Simulation summary

According to rev-vdW-DF2, the dissociation of adsorbed CHC into adsorbed C2 and H on the Al/Rh-terminated RhAl(110) surface (remark: not checked against measurements) has a ΔE_rxn (species adsorbed separately) of 0.17 eV.

At the r2SCAN level, an O atom (bonded to 1 Ga and 2 Zn; 2.87 Å from the defect) at interstitial H (charge +1; as a hydroxyl; nearest metals Ga at 2.4 Å, Zn at 2.5 Å, Zn at 2.6 Å, Ga at 2.8 Å and Zn at 3.1 Å) in non-crystalline Ga-Zn oxide of metal composition Ga:Zn = 1:2 (remark: not checked against measurements; a learned potential made the glass; without the cell's charged background, about 0.2 eV higher per unit of positive charge; with the core hole its sign may differ) shows an initial-state oxygen 1s core-electron binding energy minus its mean value in the film without defects of 0.04 eV and an O 1s BE shift (initial state only, same atom, defective minus pristine) of 0.09 eV.

In the lab, LiPd (P-6m2) shows a = 2.767, c = 4.149 Å (diffraction). According to RPBE, LiPd (P-6m2) has an a of 2.8313 angstrom and a c-axis lattice parameter of 4.2143 angstrom.

According to r2SCAN, an additional aluminum atom in the amorphous SrTiO₃ matrix (defect charge +3, ensemble average over cells) (remark: a learned potential made the glass) has an Al Bader charge, transition-state configuration of migration of 2.54 e, a net spin moment at the migration saddle point of 0 Bohr magnetons, a minimum Al–neighbour separation at the saddle point of the migration path of 1.71 angstrom and a deformation energy of the glass at the diffusion transition state of 7.96 eV.